First-principles data

Crystal  Space group  Case  Theory  Remark  Result  expt.
cubic gallium arsenide  F$\bar{4}$3m, cubic  Ga-site Si at the (111) ISF, charge state +1  r²SCAN (VASP)  -  Q$_{Bader}$(Si), site nearest the fault plane 1.1 e; minimum Si–As separation for the site nearest the fault plane 2.395 Å; Si off-site displacement (site nearest the fault plane) 0.00 Å; Q$_{Bader}$(Si), far from the fault 1.1 e; shortest Si–As bond length far from the fault 2.396 Å; off-center displacement of Si far from the fault 0.00 Å  -
isolated neutral O–Ta atom pair  -  collision: head-on, energy: CM frame, electronic state: lowest found  scalar-relativistic MP2  not checked against measurements  r$_{min}$ at 300 eV 0.672 Å; r$_{min}$ at 1000 eV 0.4746 Å; r$_{min}$ at 3000 eV 0.3232 Å  -
oxygen interstitial (O_i) in low-density amorphous InGaZnO$_4$, density 4.75 g/cc  -  site hosting a peroxide anion at net defect charge 0, cation–O distances 1.92 Å (Zn) and 2.20 Å (In) for one atom, 2.14 and 2.31 Å (both In) for the other, electron chemical potential at the CBM, ½O$_2$ reference state  DD-PBE0  a learned potential made the glass; not checked against measurements, and a related check on crystals missed; one site in one model  E$_{form}$, charge state -2 -1.98 eV  -
cubic rhodium aluminide  Pm$\bar{3}$m, cubic  interstitial chlorine (Cl$_\text{i}$) diffusion, p(Cl$_2$) = 1 bar, dilute-solution approximation, compound formation neglected  r²SCAN + harmonic transition-state theory  not checked against measurements; the small cell strains the interstitial, raising its energy; the small cell strains the saddle, raising its energy  log₁₀ of the permeability Φ (atoms m⁻¹ s⁻¹) at 100 °C -85.6; log₁₀ of the permeability Φ (atoms m⁻¹ s⁻¹) at 400 °C -39.5; log₁₀ of the permeability Φ (atoms m⁻¹ s⁻¹) at 800 °C -18.1  -
Ni substituting for Al at the Σ7 (321)[-111] symmetric tilt grain boundary in CsCl-type NiAl  -  one antisite atom per 0.92 nm²  RPBE  not checked against measurements  E$_{seg}$ at the most stable segregation site, relative to a substitutional site in bulk NiAl (negative if bound) -0.46 eV  -
wurtzite AlN  P63mc  interstitial Al, charge 0, spin 1/2, about Cs symmetry, nucleus: Al with 3 N at 1.89 to 1.94 Å and 1 Al at 2.30 Å, with the most spin  DFT-HSE06  -  ²⁷Al nuclear quadrupole coupling constant (NQCC) -7.48 MHz; η$_{EFG}$ 0.52; N↑ − N↓ in the atom's Voronoi cell 0.176 electrons; net s-electron spin within the atom's projector augmented-wave sphere 0.017 electrons; local p-channel spin population (PAW-sphere projection) 0.029 electrons; atomic d spin population ρ$_d$ (PAW sphere) 0.010 electrons  -
gas-phase reaction Mo(CO)5(CNMe) → Mo(CO)5 + CNMe  -  CNMe: methyl isocyanide  PBE0-D3(BJ)  this method missed its lab check  BDE at 298 K 186.9 kJ/mol; reaction entropy at a temperature of 298 K and a pressure of 1 bar 155 J/(mol K)  -
1T-hafnium disulfide  -  Cl$_\text{i}$  DD-RSH-CAM  a lower state may be missing; the guest may have taken a host atom's site; this method missed its lab check  most positive stable charge state 1 e  -
amorphous In-Ga-Zn oxide (In:Ga:Zn = 1:1:2)  -  O atom (bonded to 1 In, 1 Ga and 2 Zn; 3.55 Å from the defect) at interstitial H (charge -1; as a hydroxyl; nearest metals Zn at 2.3 Å, Zn at 2.5 Å, Zn at 2.6 Å, In at 2.9 Å and Zn at 2.9 Å)  LAK on r²SCAN geometries  such values missed their lab check; a learned potential made the glass; it may ionize in a larger cell; metals trap two of the electrons, and in HSE06 such forms are almost never as stable as charge +1; includes a lasting rearrangement of the glass; the sign means little, as η is near 1  ¹⁷O quadrupole coupling constant (C_Q) -2.12 MHz  -
non-crystalline In-Ga oxide of metal composition In:Ga = 1:1  -  In atom (bonded to 5 O; 3.15 Å from the defect) at an O vacancy holding two H (charge 0; as two H on metals; the missing O was bonded to 2 In and 1 Ga; nearest metals Ga at 1.9 Å, In at 2.1 Å, In at 2.2 Å, Ga at 3.6 Å and In at 3.7 Å)  LAK on r²SCAN geometries  such values missed their lab check, which had only other elements; a learned potential made the glass  ¹¹⁵In quadrupolar coupling constant C_Q -232 MHz  -
neutral loss of SH on electron ionization of gaseous Hf(SH)$_2$ (products: Hf(SH)⁺ + SH + 2 e⁻)  -  -  r²SCAN-D4//ωB97X-D3(BJ)  not checked against measurements  thermochemical threshold at 0 K 10.71 eV  -
bare hexagonal La2O3(0001)  -  C atom (in C3H9Si; bonded to 3 H and Si; one of 2 alike) of the adsorbed product of the step SiMe3(NMe2) → SiMe3* + NMe2*, coverage 0.83 per nm²  PBEsol ΔSCF on r²SCAN+rVV10 geometries  not checked against measurements; the product may have lower forms; a little less sure, as it converged slowly  E$_B$(C 1s) − E$_B$(C 1s of C bonded to 3 H and one Si in SiMe3(NMe2) gas) -0.86 eV  -
bare TiSi$_2$ (C54) (001)  -  reaction Ru(tmm)(CO)3 → Ru(CO)3* + tmm* (Ru(tmm)(CO)3 = tricarbonyl(trimethylenemethane)ruthenium) at a full inhibitor layer of butanethiol (bound by BuSH → C4H9S* + H*; 5.1 per nm²), less one molecule per cell,, in-plane cell area 1.57 nm²  optB88-vdW//r²SCAN+rVV10  not checked against measurements; from a constrained structure, not a true saddle; the slab has a lower form  energy of the transition state with respect to the separated reactants 3.12 eV; activation barrier relative to the adsorbed state 3.72 eV; TS energy on the inhibited surface relative to that on the uninhibited surface, each at its best site 5.55 eV  -
bare (110) face of tungsten  -  reaction Hf(OtBu)4 → Hf(OtBu)3* + OtBu* (Hf(OtBu)4 = tetrakis(tert-butoxo)hafnium) at a full inhibitor layer of acetic acid (bound by AcOH → C2H3O2* + ½ H2; 7.4 per nm²), in-plane cell area 1.48 nm²  rev-vdW-DF2//r²SCAN+rVV10  not checked against measurements; a surface atom is drawn up, over an unknown barrier; from a constrained structure, not a true saddle; the inhibitors move aside, over an unknown barrier  energy of the transition state with respect to the separated reactants 7.91 eV; activation barrier relative to the adsorbed state 8.53 eV; TS energy on the inhibited surface relative to that on the uninhibited surface, each at its best site 10.15 eV  -
methylated amorphous SiO$_2$ with 2.8 Si-CH$_3$/nm² and 1.4 OH/nm² (model of SiOCH)  -  reaction O-[C4H12NSi]* + RuCp2 → O-Ru(C5H5)* + [C4H12NSi]C5H5 (RuCp2 = bis(cyclopentadienyl)ruthenium) at a full inhibitor layer of bis(dimethylamino)dimethylsilane (bound by SiMe2(NMe2)2 + H* → SiC4H12N* + C2H7N; 0.7 per nm²), in-plane cell area 1.45 nm²  r²SCAN+rVV10  one patch of a glass that a learned potential made; the slab may have a lower form  Bader charge on the reacting O atom in the transition state -1.58 e; Bader charge on the reacting Si atom in the transition state 2.98 e; Bader charge on the reacting Ru atom in the transition state 0.81 e; Bader charge on the reacting C atom in the transition state -0.54 e  -
clean GaP(110)  -  reaction Si (adatom) + Ga (top layer) → Si (top layer) + Ga (adatom) (an adatom's exchange into the top layer), 1.25 nm² cell  r²SCAN+rVV10  not checked against measurements  E$_{rxn}$ -0.80 eV  -
elementary step CCN* → CN* + C* on RuAl(100) with Al termination  -  -  harmonic transition-state theory on r²SCAN+rVV10//rev-vdW-DF2  the same calculation in rev-vdW-DF2 missed its lab check on barriers  log10 k$_{fwd}$ (s⁻¹) at 200 °C -7.5; log10 k$_{fwd}$ (s⁻¹) at 300 °C -3.9; log10 k$_{fwd}$ (s⁻¹) at 400 °C -1.3; log10 of the backward rate constant in site⁻¹ s⁻¹ at 300 °C and unit coverages 3.3  -
Σ57 (774)[1-10] symmetric tilt grain boundary in bcc Nb  -  -  PBEsol + Landauer transport  the same calculation in r2SCAN missed its lab check  Sharvin-corrected specific resistance 0.535 fΩ m²; electron reflection coefficient R (mean) 50.3 %; G/A (Landauer) 0.9397 ×10¹⁵ S/m²  -
zinc-blende indium phosphide  F$\bar{4}$3m, cubic  Ga$_\text{In}$, charge-neutral  HSE06 (partly with r²SCAN force constants) + T-matrix and Boltzmann transport  the same calculation in r2SCAN missed its lab check  lattice thermal conductivity κ$_L$ (300 K, 1e17 defects/cm³) 71.7 W/mK; k$_L$ (300 K, defect conc. 1e18 cm⁻³) 71.1 W/mK; 300 K lattice thermal conductivity at a defect density of 1E19 cm-3 66.4 W/mK; phononic thermal conductivity at 300 K with 1 × 10²⁰ defects per cubic centimeter 45.2 W/mK; κ$_{lat}$(300 K) at a defect concentration of 1×10²¹ cm⁻³ 19.9 W/mK  -
gas-phase ion-pair dissociation e⁻ + PtF$_5$ → PtF$_4$⁺ + F⁻ + e⁻  -  -  r²SCAN-D4//ωB97X-D3(BJ)  not checked against measurements  thermochemical threshold at 0 K 10.33 eV  -
orthorhombic disilicon dinitride oxide  Cmc2$_1$, orthorhombic  C$_\text{N}$-C$_\text{N}$ associate, charge +1, spin 1/2, about C1 symmetry, nucleus: O with 2 Si at 1.59 to 1.63 Å, 2.77 Å from the atom with the most spin  DFT-HSE06  this charge is never the stable one  isotropic hyperfine parameter a for ¹⁷O -26.3 MHz; oxygen-17 anisotropic hyperfine constant b, defined by A∥ = a + 2b -3.84 MHz; ¹⁷O quadrupolar coupling constant C$_Q$ -4.88 MHz; η$_{EFG}$ 0.22; N↑ − N↓ in the atom's Voronoi cell 0.026 electrons; net s-electron spin within the atom's projector augmented-wave sphere 0.003 electrons  -
the aqueous equilibrium [Ca(H2O)9]²⁺ + C2H3O2⁻ ⇌ [Ca(C2H3O2)(H2O)6]⁺ + 3 H2O  -  ligand, in any protonation state: acetate  PBE0-D3(BJ)/SMD//B3LYP-D4 with no outer waters  the same calculation in ωB97M-V/SMD missed its lab check; the method's mean absolute error on like measurements is 8.8 log units  log stability constant (log₁₀ K) at 25 °C 8.8  -
a free-standing (-111) film of 6 cation layers cut from monoclinic (P21/c) HfO2  -  bare, doped with 1 Ba for Hf and 1 O vacancy per 44 Å² cell, dopants in the middle layers  r²SCAN+rVV10  not checked against measurements  mean effective coordination number (ECoN) of Ba 6.7; mean Ba bond distance 2.577 Å; mean Ba Bader charge 1.55 e; distance from the O vacancy to the nearest Ba atom 1.37 Å; mean bond-vector change far from the dopant atoms 0.02 Å  -
orthorhombic La$_3$Pd$_4$Zn$_4$  Immm, orthorhombic  cell setting with a < b < c  DFT-r2SCAN  -  unit-cell edge length a 4.194 Å; b-axis length 7.440 Å; cell length c 14.440 Å  a = 14.407, b = 7.436, c = 4.195 Å (single crystal, single-crystal X-ray diffraction, on the paper's own axes)